Computed values

rock-salt SnTe in Fm-3m; GGA-PBEsol; D_calc 6.60 g/cm³; energy relative to the most stable decomposition products -55 meV per atom; electronic density of states at the Fermi level N(EF) 0.01 per eV per atom [experimental value: density 6.15 g/cm³ (solid at the melting point)]
jervisite (NaScSi2O6); r2SCAN meta-GGA; atomic volume 11.4 Å³ per atom [experimental value: volume 11.38 Å³/atom (diffraction)]
YGa3N4 in Cm, (010) facet; r2SCAN meta-GGA; ionisation energy 4.37 eV
1212-type TlSr2YCu2O7; r2SCAN meta-GGA; G 67 GPa; E 172 GPa
Zr2MoO6 in C2/m; r2SCAN meta-GGA; maximum on-site magnetic moment 1.08 μB; net magnetization 0.00 T; lowest energy among non-FM spin configurations, referenced to FM -2 meV per magnetic atom
BaSnS2 in P2_1/c; the RPA on formation and cohesion (on r²SCAN's orbitals) (remark: from white Sn); formation energy in the random phase approximation -1.53 eV per atom
SrZn2O3 in Immm; r²SCAN+rVV10; G 63 GPa; E 164 GPa
cubic CuTi2S4; GGA-PBEsol; atomic volume 17.2 Å³ per atom [experimental value: volume 17.89 Å³/atom (293 K, diffraction)]